Within PBEsol, B-Ta2O5 is found to have a V/N of 12.0 Å^3/atom. In experiments on Ta2O5 (Pmmm), the volume is 12.73 Å³/atom (diffraction). Within MS-B86bl, the (110) surface of Ti2FeIn (P4/mmm) (4.1 Å film) is found to have an electron work function of 4.17 eV. Within HSE06, the (010) face of InSrClBr2 (P21/m) (11.8 Å thick film) is found to have an E_vac − E_VBM of 6.18 eV. Ga3IrHf2 (R-3m) was studied in r²SCAN, where its V/N equals 16.4 Å^3/atom. Within r²SCAN, CdZnFr2As2 (Amm2) is found to have a V/N of 34.3 Å^3/atom. Within r²SCAN+rVV10, antimony incorporated on the germanium sublattice in Ge2As2Te5 (P-3m1) (1 out of 8) is found to have a substitutional energy of 0.41 eV. Within PBEsol, a neutral vacant carbon site (next to 3 Hf and 3 Mo) in MoHf3C2Si2 (P3m1) (32-atom host supercell, chemical potentials taken from the elemental phases) is found to have a formation enthalpy of 2.02 eV. A neutral vacant scandium site in Ga2Sc6O (Fm-3m) (36-atom host supercell, chemical potentials taken from the elemental phases) was studied in mBEEF (remark: doubtful: it includes the strain energy of another functional's geometry), where its formation enthalpy equals 0.69 eV. Neutral interstitial fluorine in InZnCsCl6 (P312) (27-atom host supercell, chemical potentials taken from the elemental phases) was studied in HSE06 (remark: doubtful: it includes the strain energy of another functional's geometry), where its formation enthalpy equals -0.91 eV. The (010) face of BiSnCuSe3 (P21/m) (8.1 Å thick film) was studied in BEEF-vdW, where its E_vac − E_VBM equals 5.17 eV. Within HSE06, AuAgY3La (I4/mmm) is found to have a V/N of 27.9 Å^3/atom. Within PBEsol+DMFT, Co2P2O7 (P21/c) (remark: not the ground state) is found to have a largest long-lived d-shell local moment in the paramagnetic state of 2.913 μ_B and a largest instantaneous d-shell magnetic moment of 2.929 μ_B.